| compound | space group | case | method | remark | result | experimental value |
|---|---|---|---|---|---|---|
| (11-20) AuBi2Te surface | R-3m | 8.3 Å slab | SOGGA | - | theoretical bandgap 0.00 eV | - |
| Ti6MoCu | I4/mmm | (100) surface, 10.7 Å film | r2SCAN+SOC | doubtful: it includes the strain energy of another functional's geometry | surface energy σ 1.92 J/m^2 | - |
| RuCu4Al2 | I4mm | - | HSE06 | - | average DOS within approximately ±0.4 eV of the Fermi level 0.492 states/eV per atom | - |
| Ir2Sn | Pnma | - | PBEsol | - | average DOS within approximately ±0.4 eV of the Fermi level 0.552 states/eV per atom | - |
| CaSc4Ga5 | P4/mmm | - | PBEsol | - | average DOS within approximately ±0.2 eV of the Fermi level 0.509 states/eV per atom | - |
| TiRh4Zn2Al | P4/mmm | Hf substituting for Ti, 1 in 4 | r2SCAN+SOC | - | average DOS within approximately ±0.4 eV of the Fermi level 0.240 states/eV per atom | - |
| CuAlSSe | Cc | - | HISS | - | theoretical Eg^dir 3.279 eV | - |
| (110) CaLaZn surface | I4mm | 7.6 Å slab | r2SCAN+SOC | doubtful: it includes the strain energy of another functional's geometry | surface energy σ 0.71 J/m^2 | - |
| Zr4GeC2S | P-6m2 | - | r2SCAN+D3(BJ) | - | average DOS within approximately ±0.2 eV of the Fermi level 0.361 states/eV per atom | - |
| YIr3 | C2/m | - | PET-OMAD-S (machine-learned potential) | without LO-TO splitting | ω_max(Γ) 239 cm^-1 | - |
| (010) K2VCl3F surface | Immm | 9.8 Å slab | HSE06 | not the ground state | electron affinity χ 1.41 eV | - |
| V4MnAl | P4/mmm | - | r2SCAN+SOC | - | average DOS within approximately ±0.4 eV of the Fermi level 1.072 states/eV per atom | - |
| Ag2H2OFI | P21 | S-for-F substitution (S_F), 1/4 substitution | GW (G0W0@r2SCAN) | doubtful | theoretical maximum gap around the Fermi energy 1.255 eV | - |
| Hf2CSe | P63/mmc | (11-20) surface, 8.5 Å film | r2SCAN | - | surface energy σ 2.23 J/m^2 | - |
| Al8PAs6Sb | Pmm2 | Sn-for-P substitution (Sn_P), 1/4 substitution | MACE-MPA-0 (machine-learned potential) | - | ΔE_sub 1.90 eV | - |
| (100) HfFeP surface | Pnma | 9.3 Å slab | r2SCAN | - | average DOS within approximately ±0.2 eV of the Fermi level 0.551 states/eV per atom | - |
| double perovskite MgLa2GeO6 | - | Si-for-Ge substitution (Si_Ge), 1/4 substitution | r2SCAN+D3(BJ)-ATM | - | ΔE_sub -3.16 eV | - |
| WInO4 | Cmmm | - | v2-sregTM | - | average DOS within approximately ±0.4 eV of the Fermi level 0.240 states/eV per atom | - |
| ZrGeO4 | I41/amd | - | HSE06 | - | calculated density 5.388 g/cm³; ⟨dNN⟩ 1.803 Å; unit-cell parameter a 6.700 Å; c 6.257 Å | a = 6.694, c = 6.265 Å (powder, X-ray diffraction) |
| iridium (Ir) | I4/mmm | substitutional As (As_Ir), 1/36 substitution | HSE06 | - | ΔE_sub 1.08 eV | - |
| KIBr2 | R-3m | neutral I-on-Br antisite defect (I_Br), 28-atom cell, chemical potentials of the pure elements | r2SCAN | - | ΔEf 0.33 eV | - |
| Bi3InS6 | Cm | - | r2SCAN+rVV10 | - | theoretical maximum gap around the Fermi energy 1.164 eV; theoretical energy gap between occupied and unoccupied states 1.164 eV | - |
| (10-10) TiCoAl surface | P63/mmc | 10.8 Å slab | HSE06 | doubtful: it includes the strain energy of another functional's geometry | surface energy σ 2.46 J/m^2 | - |
| AgNCO | R-3 | neutral C vacancy defect (Vac_C), 24-atom cell, chemical potentials of the pure elements | SevenNet-0 (machine-learned potential) | doubtful: it relaxed to a cell whose proportions differ from the given one's by over 8% | ΔEf 0.53 eV | - |
| dicalcium stannate (Ca2SnO4) | Pbam | As-for-O substitution (As_O) (4-fold site), 1/16 substitution | r2SCAN | - | ΔE_sub 6.55 eV | - |
| Co2FeAl | Fm-3m | Sb-for-Co substitution (Sb_Co), 1/16 substitution | PBEsol+DMFT | - | long-time d-shell moment in the paramagnet (maximum over sites) 2.519 μB; max. d-shell μ_inst 2.738 μB | - |
| ScTiCu4Al2 | Fddd | neutral Cu vacancy defect (Vac_Cu), 32-atom cell, chemical potentials of the pure elements | HSE06 | doubtful: it includes the strain energy of another functional's geometry | ΔEf 0.91 eV | - |
| ZnAl6SnN8 | P-42m | Pb-for-Al substitution (Pb_Al) (site 3 of 3), 1/12 substitution | r2SCAN | - | unit-cell parameter a 4.542 Å; c 9.001 Å; mean distance between the dopant and its 4 nearest neighbours 2.261 Å; ΔV_atom/V_atom 4.130 % | - |
| Pt5Pd | P4/mmm | Fe-for-Pd substitution (Fe_Pd), 1/4 substitution | HSE06 | - | spin polarisation in the vicinity of the Fermi level -51.24 %; largest on-site spin moment 3.823 μB | - |
| Ba4Sr4Ca5 | I4/m | (101) surface, 16.5 Å film | r2SCAN+D3(BJ)-ATM | - | average DOS within approximately ±0.2 eV of the Fermi level 1.408 states/eV per atom | - |
| Hf2RuSi2 | P4/mbm | neutral Hf vacancy defect (Vac_Hf), cell size N_atoms = 30 | BLYP | - | average DOS within approximately ±0.4 eV of the Fermi level 0.447 states/eV per atom | - |
| Hg2Zn3Se3Te2 | Cm | - | PBEsol | - | lowest ω_opt(Γ) (< 0 if imaginary) 23.59 cm^-1 | - |